Computed values

Q: What does PBEsol give for a neutral Zn vacancy (site 3 of 4) in rhombohedral Mg₃Zn₄S₂Se₅ in R3m (42-atom cell, chemical potentials of the pure elements) (remark: doubtful)?
A: The energy of formation is 3.62 eV.

Task: estimate the HSE06 result for substitutional Ga on the Sn site (site 2 of 4) in monoclinic Sn₄Si₃Ge₅ in Cm (12.5% Ga doping).
Answer: density of electronic states g(E) within roughly 0.4 eV on either side of the Fermi level 0.110 states/eV per atom

Q: What does r²SCAN+rVV10 give for the rhombohedral CsAcS₂ (11-20) surface in R3m (6.6 Å thin film)?
A: The VBM depth below vacuum is 4.01 eV.

Q: What does HSE06 give for Ga substituting for Ge (next to 4 Ge) in Ge3Si7 in I-4m2 (1 in 9)?
A: The theoretical maximum bandgap in the neighbourhood of the Fermi energy is 0.693 eV and the theoretical highest occupied to lowest unoccupied eigenvalue gap is 0.000 eV.
In experiments on Si0.7Ge0.3 (alloy, amorphous), the optical gap is 1.55 eV (film, hydrogenated (a-Si1-xGex:H), glow discharge).

Q: What does PBEsol+D3 give for neutral H at an interstitial site in orthorhombic InGa₃P₂As₂ in Pmm2 (32-atom cell, chemical potentials of the pure elements) (remark: doubtful: it includes the strain energy of another functional's geometry)?
A: The energy of formation is 1.59 eV.

Q: What does PBEsol give for the rhombohedral MgCd₄Se₂Te₃ (11-20) surface in R3m (8.9 Å thin film)?
A: The electron affinity is 4.05 eV.

Q: What does r²SCAN give for the orthorhombic TaRu (010) surface in Cmmm (10.1 Å thin film)?
A: The E_surf is 3.00 J/m2.

Task: estimate the MS0 result for the hexagonal MgIn₂P₂ (10-10) surface in P6₃/mmc (13.6 Å thin film) (remark: doubtful: it includes the strain energy of another functional's geometry).
Answer: E_surf 1.14 J/m2

Q: What does DD-RSH-CAM give for Ru substituting for Ga in delafossite CuGaO2 in R-3m (25% Ru)?
A: The theoretical maximum bandgap in the neighbourhood of the Fermi energy is 2.813 eV, the theoretical highest occupied to lowest unoccupied eigenvalue gap is 2.813 eV, the cell spin magnetic moment is 1 Bohr magnetons and the largest local spin magnetic moment μ_spin is 0.922 Bohr magnetons.
As measured, undoped CuGaO2 (R-3m) has a band gap of 2.55 eV (powder, optical absorption).

Q: What does r²SCAN+D3(BJ)-ATM give for the orthorhombic MgZnS₂ (001) surface in Pnma (20.6 Å thin film)?
A: The electron affinity is 3.04 eV.

Q: What does r²SCAN give for substitutional Mo on the vanadium site in tetragonal VAgGa in P4/nmm (substitution level 1/8)?
A: The lattice constant a is 3.131 Å, the c lattice constant is 9.347 Å, the avg. dopant–NN distance (9 neighbors) is 2.623 Å and the per-atom volume change ΔV/V_0 is 0.825 %.

Task: estimate the r²SCAN result for neutral interstitial Sn in cubic Pd₃Sn₂S₂ in I2₁3 (28-atom cell, chemical potentials of the pure elements).
Answer: energy of formation 1.87 eV

Task: estimate the r²SCAN result for the tetragonal Hf₅Fe₄Cu (110) surface in P4/mmm (8.7 Å thin film) (remark: doubtful: the cells may be in different spin or electronic states, so their differences needn't come from the stated change).
Answer: E_surf 2.04 J/m2

Q: What does r²SCAN give for monoclinic Be₈PO₇ in Cm (dopants on mutually distant sites) (remark: doubtful)?
A: The cell length b is 11.08 Å.

Q: What does OFR2 give for substitutional Bi on the Se site (site 1 of 4) in monoclinic NbWSe₂Te₂ in Cm (25% Bi doping) (remark: doubtful: the average over energy may be far from the value at the Fermi level itself, and can even change the other way)?
A: The density of electronic states g(E) within roughly 0.4 eV on either side of the Fermi level is 0.627 states/eV per atom.

Task: estimate the r²SCAN+rVV10 result for neutral Fe at an interstitial site in triclinic silica in P1 (48 atoms per supercell).
Answer: cell spin magnetic moment 4 Bohr magnetons and largest local spin magnetic moment μ_spin 3.330 Bohr magnetons

Task: estimate the HSE06 result for a neutral Si vacancy (site 2 of 7) in triclinic Ge₃Si₁₃ in P1 (32 atoms per supercell).
Answer: theoretical highest occupied to lowest unoccupied eigenvalue gap 0.000 eV

Q: What does PBEsol give for V substituting for Hf in Hf2Zr3TiN6 in C2/m (1 in 6) (remark: doubtful)?
A: The cell spin magnetic moment is 0.611 Bohr magnetons.

Task: estimate the LMBJ result for rhombohedral Sc₂CdSnO₆ in R3.
Answer: theoretical maximum bandgap in the neighbourhood of the Fermi energy 4.755 eV and theoretical highest occupied to lowest unoccupied eigenvalue gap 4.755 eV

Q: What does rev-vdW-DF2 give for tetragonal SiGeS₄ in I4₁/a?
A: The formation energy from the elements is -0.55 eV/atom.

Q: What does v2-sregTM give for Co2Hf3Si4 in C2/m?
A: The density of electronic states g(E) within roughly 0.2 eV on either side of the Fermi level is 0.560 states/eV per atom.

Q: What does OFR2 give for PtNiCu2Al6 in P3m1 (remark: doubtful)?
A: The density of electronic states g(E) within roughly 0.4 eV on either side of the Fermi level is 0.198 states/eV per atom.

Task: estimate the rVV10 result for a sheet of TiMoSe4 in Cm (3 layers).
Answer: density of electronic states g(E) within roughly 0.2 eV on either side of the Fermi level 0.640 states/eV per atom

Task: estimate the r²SCAN result for Co substituting for Fe (next to 8 Fe) in Fe3Al in Fm-3m (1 in 24).
Answer: lattice constant a 5.782 Å, avg. dopant–NN distance (8 neighbors) 2.472 Å and per-atom volume change ΔV/V_0 -0.196 %